Simulation summary

r²SCAN predicts that NaNi₃O₆ (C2/m) has a formation energy of -1.18 eV/atom.
r²SCAN+rVV10 predicts that BaPd₂Zn₃ (P6/mmm) has a net magnetic moment of 0.00 μB/atom.
r²SCAN predicts that a (11-1)-oriented SrTi₅O₁₁ surface (P2₁/c) has a surface energy of 0.94 J/m2.
r²SCAN gives ErMoO₄Cl (C2/m) a volume of 16.8 Å³/atom.
r²SCAN predicts that Ca5Pt2 (C2/c) has a shear modulus of 18 GPa and a Young's modulus of 48 GPa.
DD-r²SCANH with spin-orbit coupling gives Ba₃ZnNb₂O₉ (Cmmm) an excess of the least direct gap over the band gap by DD-r2SCANH of 0.34 eV.
r²SCAN0 gives SrZr7SbO16 (P1) a formation energy of -3.48 eV/atom.
r²SCAN predicts that half-Heusler TiPtSn (F-43m) has a calculated band gap of 0.98 eV.
r²SCAN+U gives Ba₂VO(PO₄)₂ (C2/c) (remark: the magnetic order is undecided) a net magnetic moment of 0.07 μB/atom.
an estimate of Ce³⁺'s light (r²SCAN+U ΔSCF and a learned potential's force constants, scaled to measurement) predicts that RbSr(CO₃)F (P-6m2) has an estimated energy of Ce³⁺'s 5d-4f emission of 3.74 eV.
r²SCAN+D4 predicts that Ta₃Te₂ (I4/mmm) has an exfoliation energy of 23.23 meV/Å².
GW (G0W0 from r²SCAN) predicts that Ca₂PO₃N (Pnma) (start: r²SCAN) has a calculated band gap of 6.51 eV.
RPBE predicts that a (01-15)-oriented In₂BiTe surface (R-3m) has a work function of 4.08 eV.
r²SCAN gives ScMoO4 (P-1) (no spin) a formation energy of -2.81 eV/atom.
r²SCAN gives Ge2Nb2O7 (P21) a volume of 13.7 Å³/atom.
optB86b-vdW gives a (0001)-oriented 1T-NiTe₂ surface (P-3m1) (spin polarization neglected) a work function of 4.77 eV. Measurements on it find a work function of 4.5 eV (single crystal, (0001) face, 300 K, low-energy cutoff in two-photon photoemission).